Computed values

PET-OMAD-S+D3(BJ) (machine-learned potential) run on Al2SSe2 (space group Imm2) finished: volume = 22.3 Å3/atom
DFT (PBEsol) run on CuAlCl4 (space group C2) (remark: doubtful: it relaxed to a cell whose proportions differ from the given one's by over 8%) finished: calculated bandgap = 2.78 eV; vs measured: CuAlCl4 (P-42c): optical gap 4.3 eV (powder, diffuse reflectance edge)
HISS run on MgLiAgTiSe4 (space group I-4) finished: incompressibility = 41 GPa
MACE-MPA-0+D3(BJ) (machine-learned potential) run on InAlLu2O6 (space group P21/c) finished: formation energy per atom = -3.21 eV atom⁻¹
DFT-LDA run on CuAlSe2 (space group R3m) finished: formation energy per atom = -0.48 eV atom⁻¹
hybrid DFT (HSE06) run on AlGa3Sb2As2 (space group Pm) (remark: doubtful: it includes the strain energy of another functional's geometry) finished: formation energy referenced to the Pm phases of Ga3AlAs4 and Ga3AlSb4 = 24.09 meV/atom
PET-OMAD-S (machine-learned potential) run on hafnium disulfide (space group Fd-3m) finished: Poisson's ratio (Voigt–Reuss–Hill average) = 0.230, polycrystalline longitudinal elastic wave velocity v_l = 3.712 km s⁻¹, polycrystalline shear wave velocity = 2.198 km s⁻¹, θ_D from elastic constants = 258.3 K
hybrid DFT (HSE06) run on half-Heusler MgCuSb (remark: doubtful) finished: density of states N(E) averaged over approximately E_F ± 0.4 eV = 0.082 states/eV per atom
DFT-LDA run on GeSi2 (space group I-4m2), (001) in-plane biaxial strain of -3%, no out-of-plane cell relaxation finished: strain energy = 25.53 meV/atom, mean in-plane stress (negative in compression) = -7.039 GPa
rVV10 run on SnTiZrS6 (space group P3m1), +2% uniaxial strain parallel to [11-20] finished: volume = 22.4 Å3/atom
DFT (r2SCAN) run on GaCoBa2 (space group R3m) finished: a-axis length = 4.290 Å, unit-cell parameter c = 26.80 Å, density ρ = 4.704 g/cm³, mean nearest-neighbour (NN) spacing = 2.894 Å, shortest bond length from Co to its first coordination sphere = 2.477 Å, maximum first-shell bond length around cobalt = 2.477 Å
DFT-LDA run on ZrCdAg2S4 (space group I-42m) finished: lowest zone-center optical phonon frequency (negative if imaginary) = 26.89 cm⁻¹